First-principles data

Task: estimate the HSE06 result for C14H8N2O8 (space group P-1).
Answer: calculated band gap 3.5 eV

Task: estimate the r2SCAN result for monoclinic Zr3Fe2Pd2As4 (space group Pm).
Answer: mean Bader basin volume (Zr) 14.0 Å³, mean Bader basin volume (Fe) 12.9 Å³, mean Bader basin volume (Pd) 18.8 Å³ and mean Bader basin volume (As) 22.1 Å³

Task: estimate the r2SCAN result for triclinic CaAuF6 (space group P-1).
Answer: largest spin moment within a sphere 0.37 μB

Task: estimate the r2SCAN+U result for monoclinic V2P2O7 (space group C2/m).
Answer: elastic constant (C44) 108 GPa, elastic constant (C55) 92.2 GPa, elastic constant (C66) 57.7 GPa, elastic constant (C15) -20.7 GPa, elastic constant (C25) 39.1 GPa and elastic constant (C35) 15.8 GPa

Q: What does r2SCAN give for tetragonal CrCo2ZnC (space group P4/mmm)?
A: The log moment slope with log volume is 1.99 and the hydrostatic bulk modulus is 172 GPa.

Task: estimate the r2SCAN+rVV10 result for RbBiS2 (space group R-3m).
Answer: band centre from the valence band top (filled shells, S 3p) -1.60 eV

Q: What does r2SCAN + SOC give for triclinic C24H26N6O4 (space group P-1)?
A: The valence spin splitting is 0.00 meV, the valence spin splitting coefficient α is 0.00 eV Å, the conduction spin splitting is 0.00 meV and the conduction spin splitting coefficient α is 0.00 eV Å.

In experiments on Ag (Fm-3m), the transverse speed of sound is 1610 m/s (298 K) and the mean speed of sound is 1.817 km/s (Debye average of CRC Handbook measured speeds). In experiments on Ag (cubic, Fm-3m), the longitudinal speed of sound is 3.77 km/s (0 K). In experiments on Ag (fcc, Fm-3m), the Debye temperature is 215 K (298 K).
Q: What does r2SCAN give for hcp Ag (space group P63/mmc) (remark: metallic, and in good metals electrons carry most of the heat)?
A: The electronic thermal conductivity by Wiedemann Franz at 300 K is 380 W/(m K), the bulk over shear modulus is 3.46, the longitudinal sound speed is 3.72 km/s, the transverse sound speed is 1.70 km/s, the mean sound speed is 1.91 km/s, the Debye temperature is 220 K and the minimum lattice thermal conductivity is 0.59 W/(m K).